rhombohedral Ba₂NiHg intermetallic in R3m by vdW-DF3-opt2 -> volume 37.2 A^3/atom
monoclinic NaYAs₂O₇ in C2 by DFT-PBEsol -> volume 14.4 A^3/atom
SrCaCl4 in P4/mmm, 1 + 1 superlattice by DFT-PBEsol -> volume 25.8 A^3/atom
InAl3Sb4 in Amm2 by DFT-r2SCAN -> volume 30.8 A^3/atom
rhombohedral LuNiCuZn intermetallic in R3m by DFT-r2SCAN -> volume 16.0 A^3/atom
CrB-type SrSi in Cmcm by DFT-r2SCAN -> volume 27.7 A^3/atom; vs expt.: volume = 27.64 Å³/atom (diffraction)
orthorhombic CsTlGeCl₅Br in Imm2 by rev-vdW-DF2 -> volume 28.9 A^3/atom
rhombohedral Ta₂CrCo₃ intermetallic in R3̄m by DFT-PBEsol -> volume 12.5 A^3/atom
rhombohedral KRhSe₂ (potassium rhodium selenide) in R3m by PET-OMAD-S (machine-learned potential) -> volume 22.3 A^3/atom
trigonal PbZrP₂O₈ in P3̄m1 by MS-PBEl -> volume 14.7 A^3/atom
tetragonal BaAg₂GaGe (barium silver gallium germanide) in I4mm by DFT-PBEsol -> volume 22.3 A^3/atom
monoclinic Sr₃Ca₃Pt₃AgAu₂ in C2 by DFT-r2SCAN -> volume 26.1 A^3/atom
tetragonal Au₃AgCu₂ intermetallic in P4/mmm by DFT (LDA) (remark: doubtful: it relaxed to a cell whose proportions differ from the given one's by over 8%) -> volume 14.7 A^3/atom
Mg2LaHgP3 in P63/mmc by DFT-r2SCAN -> volume 24.1 A^3/atom
hexagonal ZrPtIn intermetallic in P6₃/mmc by r2SCAN+rVV10 -> volume 19.2 A^3/atom
NaScS2O8 in P-3m1 by DFT-r2SCAN -> volume 13.0 A^3/atom
ZrTi2AlIn2 in I4/mmm by r2SCAN+SOC -> volume 19.0 A^3/atom
tetragonal AlP (aluminium phosphide) in P4₂/mnm, (100) plane strained biaxially by +1.5% by BEEF-vdW -> volume 22.1 A^3/atom
tetragonal InCoCu₂Sn₈ intermetallic in I4/mmm by DFT-PBEsol -> volume 23.0 A^3/atom
hexagonal BiSeCl (bismuth selenochloride) in P6₃mc by PET-OMAD-S+D3(BJ) (machine-learned potential) -> volume 27.4 A^3/atom
trigonal VWSe₂Te₂ in P3m1 by r2SCAN+rVV10 -> volume 23.1 A^3/atom
monoclinic Y₂CoAl₃ intermetallic in Cm by PET-OMat-S (machine-learned potential) -> volume 19.9 A^3/atom
monoclinic InGa₃NAs₃ in Pm by DFT-HSE06 -> volume 20.7 A^3/atom
monoclinic Ba₂ZnCd₃O₆ (barium zinc cadmium oxide) in C2 by DFT-r2SCAN -> volume 15.4 A^3/atom
cubic CoIr₇ intermetallic in Fm3̄m by DFT-HSE06 -> volume 13.9 A^3/atom
InGa3N3Sb in Pm by PET-OMat-S (machine-learned potential) -> volume 18.6 A^3/atom
tetragonal AgCu₂I₄ (silver copper iodide) in P4̄2m by PET-MAD-S 1.6 (machine-learned potential) -> volume 32.3 A^3/atom
hexagonal Sc₃RuGa₂Al₃ intermetallic in P6̄2m by DFT-r2SCAN -> volume 17.6 A^3/atom
GeO2 in Pna21 by N12 -> volume 16.3 A^3/atom; vs expt.: GeO2 (P42/mnm): volume = 9.21 Å³/atom (diffraction)
cubic YAu₂Al intermetallic in Fm3̄m by DFT-r2SCAN -> volume 19.6 A^3/atom
2-manganese tetraphosphide in P1̄, (010) plane strained biaxially by +2% by DFT (LDA) -> volume 14.4 A^3/atom; vs expt.: unstrained MnP4 (P-1): volume = 14.61 Å³/atom (diffraction)
wurtzite-derived Mg₂PN₃, uniaxial strain ε = +1% along [001] by r2SCAN+D3(BJ) -> volume 10.7 A^3/atom; vs expt.: unstrained Mg2PN3 (Cmc21): volume = 10.87 Å³/atom (diffraction)